First-principles data

HSE06 gives a neutral Ag antisite on the vanadium site (Ag_V) in trigonal Ag2V3S6Se (P31m, #157) (36-atom cell) an electronic density of states near the Fermi level (within about 0.4 eV) of 0.128 states/eV per atom.

Measurements on Ca2SnO4 (Pbam) find a volume of 13.02 Å³/atom (diffraction). r2SCAN gives orthorhombic calcium tin oxide Ca2SnO4 (Pbam, #55) a cell volume per atom of 13.0 Å³ per atom.

r2SCAN gives a neutral Te vacancy in a sheet of NbMo2Se4Te2 (27-atom cell) an electronic density of states near the Fermi level (within about 0.4 eV) of 0.447 states/eV per atom.

r2SCAN predicts that a neutral Ru-site vacancy (V_Ru) (site 2 of 3) in orthorhombic Ti-Ru-Ir-Al compound Ti2Ru3Ir3Al4 (Imm2, #44) (24-atom cell, from the pure elements) has a defect formation enthalpy ΔHf of 2.33 eV.

PBEsol gives trigonal Sr-Zn-In compound Sr2Zn6In (P-3m1, #164) an electronic density of states near the Fermi level (within about 0.4 eV) of 0.446 states/eV per atom.

rev-vdW-DF2 predicts that tetragonal copper vanadium sulfide Cu2VS4 (P-42m, #111) has a cell volume per atom of 20.3 Å³ per atom.

PBEsol gives hexagonal La-Pd-Zn compound La2Pd3Zn6(10-10) (P-62m, #189) (13.2 Å film) a work function of 3.69 eV.

PBEsol gives tetragonal In5PAs4(100) (I4/mmm, #139) (6.0 Å film) an electronic density of states near the Fermi level (within about 0.2 eV) of 0.755 states/eV per atom.

r2SCAN predicts that Zr substituting for In in AgInSSe (I212121) (1 in 8) has a unit-cell parameter a of 5.946 Å, a b lattice parameter of 6.067 Å, a lattice parameter c of 11.73 Å, an average distance from the impurity site to the 4 nearest atoms of 2.503 Å and a change in average atomic volume of 0.836 %.

LDA predicts that cubic Ru-Fe-Rh-Ga compound RuFeRhGa (F-43m, #216) has an electronic density of states near the Fermi level (within about 0.2 eV) of 0.689 states/eV per atom, a Fermi-surface average of vF of 2.902 10⁵ m/s, a spin polarization near the Fermi level of 49.10 % and a largest local spin magnetic moment μ_spin of 2.889 μB.

r2SCAN gives tetragonal scandium indium aluminum nitride Sc2InAlN4 (P4/mmm, #123) a cell volume per atom of 11.1 Å³ per atom.

MACE-MPA-0 (machine-learned potential) gives trigonal magnesium beryllium zinc telluride MgBeZnTe3 (P3m1, #156) (remark: without LO-TO splitting) a highest phonon wavenumber at q = 0 (without LO–TO splitting) of 463 cm⁻¹.